| Formula | Space group | Case | lab value | Functional | Remark | Result |
|---|---|---|---|---|---|---|
| Ba4MgS5 | R-3m | - | - | DFT (LDA) | - | heat of formation -2.18 eV atom⁻¹ |
| Y2InGe | Amm2 | on the lattice of La2InGe | - | hybrid DFT (HSE06) | - | density of states within about 0.2 eV of the Fermi energy 0.585 states/eV per atom; mean Fermi speed 4.155 10⁵ m/s |
| Zr6NiGa2 | P-62m | at 4 GPa | - | OFR2 | - | atomic volume 18.9 Å³ per atom |
| YZnNiSn2 | I-4m2 | in the YZnNiGe2 lattice | - | SevenNet-0 (machine-learned potential) | without LO-TO splitting | highest optical phonon frequency at Γ 313 1/cm |
| InGa2Al3As6 | P3m1 | - | - | GFN1-xTB (tight binding) | - | atomic volume 22.9 Å³ per atom |
| InSiTe3 | P-31m | - | - | SevenNet-l3i5+D3(BJ) (machine-learned potential) | - | heat of formation -0.20 eV atom⁻¹ |
| MnGe2SeTe2 | P3m1 | - | - | rVV10 | not the ground state | elastic stiffness c11 71.98 GPa; elastic stiffness c12 29.78 GPa; elastic stiffness c13 17.98 GPa; elastic stiffness c33 41.08 GPa; elastic stiffness c44 0.65 GPa; largest local magnetic moment (spin contribution) 4.337 μB |
| H2Br3 | Fdd2 | - | - | HISS | - | calculated band gap E_g 0.00 eV |
| ordered Ge1.5Sn0.5O3 | R-3 | - | - | DD-RSH-CAM | - | calculated direct gap E_g,dir 3.538 eV |
| WIn2SbO8 | Cmmm | - | - | DFT (r2SCAN) | - | lattice parameter a 6.697 angstrom; length of lattice vector b 6.903 angstrom; lattice parameter c 6.407 angstrom; ρ 7.436 g/cm^3; mean nearest-neighbour distance 1.983 angstrom |
| L12 Pt3Sn | - | +2% isotropic strain within the (001) plane | - | DFT (r2SCAN) | without LO-TO splitting | highest optical phonon frequency at Γ 170 1/cm |
| Ag2RhO2F | P-3m1 | - | - | SevenNet-0 (machine-learned potential) | - | lowest q = 0 optical phonon frequency ν_opt (minus sign if imaginary) -42.24 1/cm |
| Bi2In2S5O | P1 | -1.5% isotropic strain within the (010) plane | - | DD-PBE0 | - | calculated band gap E_g 1.82 eV |
| InAl3N3P | Pm | -0.75% biaxial strain in the (001) plane | - | DFT-PBEsol | - | atomic volume 13.6 Å³ per atom |
| thortveitite-type Sc2Si2O7 | - | - | volume 11.47 Å³/atom (diffraction) | AM05 | - | atomic volume 11.6 Å³ per atom |
| RbCdInCl6 | P312 | - | - | DFT (r2SCAN) | - | lattice parameter a 6.712 angstrom; lattice parameter c 7.309 angstrom; ρ 3.060 g/cm^3; mean nearest-neighbour distance 2.633 angstrom |
| TiSiC2 | R3m | +2% isotropic strain within the (0001) plane | - | DFT (r2SCAN) | - | lattice parameter a 3.247 angstrom; lattice parameter c 31.65 angstrom; ρ 3.446 g/cm^3; mean nearest-neighbour distance 1.946 angstrom; shortest center-to-vertex distance in the Si coordination polyhedron 1.882 angstrom; longest Si–X distance (X = first-shell neighbor) 1.970 angstrom |
| c-BN | - | uniaxial strain ∥ [111]: -1.5%, transverse dimensions constant | - | DFT (LDA) | - | E(ε) − E(0) 4.767 meV atom⁻¹; σ (uniaxial, tension positive) -16.36 GPa |
| Pd9MgZn2 | P-3m1 | - | - | r²SCAN+SOC | - | density of states within about 0.4 eV of the Fermi energy 0.821 states/eV per atom; mixing energy relative to Pd3Zn and Pd3Mg in the Pm-3m structure 2.429 meV atom⁻¹ |
| CaLaPd | I4mm | - | - | MACE-MPA-0 (machine-learned potential) | - | lowest q = 0 optical phonon frequency ν_opt (minus sign if imaginary) 62.74 1/cm |
| RuSF | P3m1 | - | - | DFT (LDA) | without LO-TO splitting | highest optical phonon frequency at Γ 419 1/cm |
| AlNbO4 | Pnc2 | +0.8% axial strain in the [100] direction | - | DFT (LDA) | - | atomic volume 9.9 Å³ per atom |
| hexagonal close-packed Ru | - | +1.5% axial strain in the [11-20] direction | - | GFN1-xTB (tight binding) | - | lowest q = 0 optical phonon frequency ν_opt (minus sign if imaginary) 153.8 1/cm |
| Ir2Hg5 | C2/m | - | - | DFT (r2SCAN) | - | density of states within about 0.2 eV of the Fermi energy 0.551 states/eV per atom |